First-principles data

| Crystal | Symmetry | Case | Method | Remark | Result | expt. |
|---|---|---|---|---|---|---|
| Rb6Te5Se | P31m | - | vdW-DF2 | - | heat of formation -0.96 eV per atom | - |
| L10 CdPd | - | - | mBEEF | - | electronic density of states near the Fermi level (within about 0.2 eV) 0.241 states/eV per atom; ⟨v_F⟩ 11.32 10⁵ m/s | - |
| Zr3GeO8 | I-42m | substitutional iron impurity at the germanium site (Fe_Ge), 1 out of 4 | HSE06 | - | substitution energy 2.46 eV | - |
| radium silver tin sulfide (RaAg2SnS4) | I222 | (010) slab, 14.5 Å thick layer | HSE12s | doubtful: it includes the strain energy of another functional's geometry | surface energy per unit area 0.23 J m-2 | - |
| CdCu2SiS3Te | Cm | substitutional arsenic impurity at the sulfur site (As_S) (site 1 of 2), 1 out of 12 | HSE06 | - | calculated max. energy gap near E_F 1.080 eV; calculated HOMO-LUMO gap 0.000 eV | - |
| gamma′-Ni3Al | Pm-3m | Li substituting for Ni, 1 in 24 | PBEsol | - | substitution energy 0.51 eV | - |
| CaRh6Ge3Sb | P-6m2 | Sn substituting for Ge, 1 in 9 | HSE06 | - | electronic density of states near the Fermi level (within about 0.4 eV) 0.267 states/eV per atom | - |
| TiMnPd6 | P4/mmm | neutral Ti vacancy, 32-atom cell, from the pure elements | GAM | doubtful: it includes the strain energy of another functional's geometry | formation energy E_f 3.44 eV | - |
| tin selenide (Sn2Se3) | R-3c | (0001) slab, 6.5 Å thick layer | PBEsol | - | surface energy per unit area 0.15 J m-2 | - |
| scandium bismuth selenide (Sc4BiSe2) | P21/m | neutral scandium vacancy (V_Sc) (8-fold site), 28 atoms per supercell | r2SCAN+SOC | - | electronic density of states near the Fermi level (within about 0.4 eV) 0.673 states/eV per atom | - |
| titanium niobium tungsten nitride (Ti3Nb2W2N7) | P3m1 | substitutional tantalum impurity at the niobium site (Ta_Nb) (site 1 of 2), doped with 16.7% tantalum | TM | - | electronic density of states near the Fermi level (within about 0.4 eV) 0.363 states/eV per atom | - |
| Mg-Rh-Zn compound MgRh2Zn | P4/mmm | neutral magnesium antisite on the zinc site (Mg_Zn), 32-atom supercell, referenced to the pure elements | PET-OMAD-S (machine-learned potential) | - | formation energy E_f 0.05 eV | - |
| W2GeSi3 | P21/m | (001) slab, 7.9 Å thick layer | PBEsol | - | surface energy per unit area 2.54 J m-2 | - |
| Cd2SnBr6 | C2/m | sheet, 2 layers | PBEsol+D3 | - | E_vac − E_VBM 6.52 eV | - |
| strontium aluminum sulfide (SrAl2S4) | I422 | - | HSE06 | - | a-axis length 7.499 Å; length of lattice vector c 5.886 Å; mass per unit volume 2.708 g/cm³; nearest-neighbor distance averaged over all atoms 2.387 Å; average distance between Al and its 4 nearest neighbours 2.255 Å | - |
| DyRuAsO | P4/nmm | - | LDA+U | - | electronic density of states near the Fermi level (within about 0.2 eV) 0.253 states/eV per atom; spin polarization around the Fermi energy 0.19 %; maximum local spin moment 4.927 μB | DyRuAsO (Pmmn): ordered moment = 7.6 μB (for Dy, give or take 0.1, at 1.5 K, by neutron diffraction, on a polycrystal) |